Computed values

## hexagonal Na2Ag2GeSn [P-6m2]
r²SCAN results
density: 6.033 g/cm³
mean distance to the nearest neighbour: 2.849 Å
lattice constant a: 4.796 Å
lattice constant c: 6.259 Å
mean distance from the Ag site to its 3 nearest neighbours: 2.769 Å

## tetragonal AgCaTeF [P4/nmm], ε = +1% along [001], all other strain components zero
HSE06 results
calculated smallest direct gap: 2.116 eV
energy relative to the unstrained cell: 0.333 meV/atom
uniaxial stress, positive in tension: 0.735 GPa

## low-temperature monoclinic BaBiO3 [P21/c], +3% biaxial strain in the (001) plane, other dimensions held
HSE06 results
calculated smallest direct gap: 1.634 eV

## tetragonal intermetallic Sc2FeTl4Sn2 [I4/mmm]
PBEsol results
energy of formation: -0.04 eV/atom

## rhombohedral WSi4C5 [R3m]
PET-OMAD-S (machine-learned potential) results
volume: 10.8 Å³/atom

## tetragonal intermetallic BaCuSn3 [I4mm]
SevenNet-l3i5 (machine-learned potential) results
bulk modulus: 43 GPa

## cubic beryllium zinc selenide BeZn3Se4 [P-43m], under uniaxial strain of +3% in the [001] direction
PBEsol results
volume: 21.1 Å³/atom

## triclinic C4H6N4O3S2 [P-1], ε_biax = -0.5% in the (100) plane
r2SCAN+D3(BJ) results
volume: 10.4 Å³/atom
lab value: unstrained C4H6N4O3S2 (P-1): volume 10.81 Å³/atom (100 K, diffraction)

## Sn3TeSeS4, two-dimensional (2D) nanosheet
rSCAN results
remark: doubtful
electron affinity: 5.10 eV

## C4H4N6S2 [C2/c], at 2 GPa
MACE-MPA-0+D3(BJ) (machine-learned potential) results
remark: doubtful: it relaxed to a cell whose proportions differ from the given one's by over 8%
volume: 11.3 Å³/atom
lab value: C4H4N6S2 (C2/c) at ambient pressure: volume 11.82 Å³/atom (293 K, diffraction)

## hexachlorobenzene (C6Cl6)
TPSSh results
calculated smallest direct gap: 4.170 eV

## tetragonal intermetallic PdPtNiGa [P4/nmm]
PBEsol results
density: 13.34 g/cm³
mean distance to the nearest neighbour: 2.610 Å
lattice constant a: 3.939 Å
lattice constant c: 6.902 Å
mean distance from the Pd site to its 12 nearest neighbours: 2.668 Å

## K5AuAs2 [R-3m]
B1WC results
calculated band gap: 1.62 eV

## triclinic Ta4WCrZr2C8 [P-1]
HSE06 results
calculated band gap: 0.00 eV

## cubic barium zirconium tantalum oxide Ba2ZrTaO6 [Fm-3m]
SevenNet-l3i5 (machine-learned potential) results
bulk modulus: 156 GPa

## triclinic C8H9NSe [P-1]
r2SCAN+D3(BJ) results
energy of formation: -0.07 eV/atom

## triclinic C11H7AuIN [P-1], under 4 GPa
r2SCAN+D3(BJ) results
lattice constant a: 4.270 Å
lattice constant b: 9.240 Å
lattice constant c: 11.66 Å
density: 3.589 g/cm³
mean distance to the nearest neighbour: 1.242 Å
shortest distance from H to its first shell of neighbours: 1.076 Å
lab value: C11H7AuIN (P-1): a = 4.74, b = 9.804, c = 12.383 Å (single crystal, 296 K, single-crystal X-ray diffraction, on the paper's own axes)

## tetragonal intermetallic WPd8 [I4/mmm]
MACE-MPA-0 (machine-learned potential) results
shear modulus (Hill average): 68.29 GPa
Young's modulus (Hill average): 182.0 GPa
elastic constant C11: 287.3 GPa
elastic constant C12: 96.78 GPa
elastic constant C13: 155.6 GPa
elastic constant C33: 236.5 GPa

## hexagonal intermetallic Sc3Pd2Al4 [P-6]
PBEsol results
elastic constant C33: 115.9 GPa
elastic constant C44: 86.64 GPa
Poisson's ratio (Hill average): 0.280
longitudinal speed of sound in a polycrystal: 6.090 km/s
transverse speed of sound in a polycrystal: 3.365 km/s
elastic Debye temperature: 429.8 K

## monoclinic Ni2CoWMoSi4 [C2], under 12 GPa
HSE06 results
calculated band gap: 0.00 eV

## rhombohedral intermetallic TaMoCo3Cu [R3m]
SOGGA11 results
density of states within about 0.2 eV of the Fermi level: 1.724 states/eV per atom
spin polarisation near the Fermi level: -18.01 %
largest spin moment on one atom: 0.535 μB

## orthorhombic intermetallic V3MnIr4 [Cmmm]
PET-OMat-S (machine-learned potential) results
shear modulus (Hill average): 120.4 GPa
Young's modulus (Hill average): 303.1 GPa
Poisson's ratio (Hill average): 0.259
longitudinal speed of sound in a polycrystal: 4.997 km/s
transverse speed of sound in a polycrystal: 2.850 km/s
elastic Debye temperature: 394.3 K

## beta-FeB [Pnma]
rev-vdW-DF2 results
remark: doubtful: it includes the strain energy of another functional's geometry
energy of formation: -0.40 eV/atom
lab value: formation enthalpy -71.2 kJ/mol, or -0.369 eV/atom (powder, 298 K)

## chalcopyrite MgSiAs2 [I-42d], ε_biax = -4.5% in the (100) plane
HLE17 results
median energy of the optical transitions: 4.793 eV

## orthorhombic PbSiGe2 [Pmm2]
SCAN results
calculated band gap: 0.00 eV

## trigonal Sc2H2ClBr3 [P3m1]
RPA@r2SCAN results
energy of formation: -1.62 eV/atom

## tetragonal titanium niobium nitride TiNbN [P4/nmm]
r²SCAN results
elastic constant C33: 362.7 GPa
elastic constant C44: 80.38 GPa
Poisson's ratio (Hill average): 0.322
longitudinal speed of sound in a polycrystal: 7.240 km/s
transverse speed of sound in a polycrystal: 3.708 km/s
elastic Debye temperature: 529.1 K

## CrRu2Pt6 [C2/m]
r²SCAN results
remark: not the ground state; doubtful
density: 17.77 g/cm³
mean distance to the nearest neighbour: 2.676 Å
lattice constant a: 14.24 Å
lattice constant b: 2.754 Å
lattice constant c: 6.944 Å
β of the conventional cell: 102.2 °

## TiNbAl6 [Cmme], at 4 GPa
r²SCAN results
reflectance at 589 nm: 52.25 %
refractive index at 589 nm: 4.546
extinction coefficient at 589 nm: 2.706
refractive index at 193 nm: 1.385
extinction coefficient at 193 nm: 3.288

## C6H6Cl2N2O [P-1]
rVV10 results
remark: doubtful
mean electron mass: 5.22 m_e

## orthorhombic lead cadmium telluride PbCd4Te5 [Imm2]
LDA results
calculated smallest direct gap: 1.257 eV

## monoclinic copper indium selenide CuInSe2 [C2/m]
GAM results
density of states within about 0.4 eV of the Fermi level: 0.315 states/eV per atom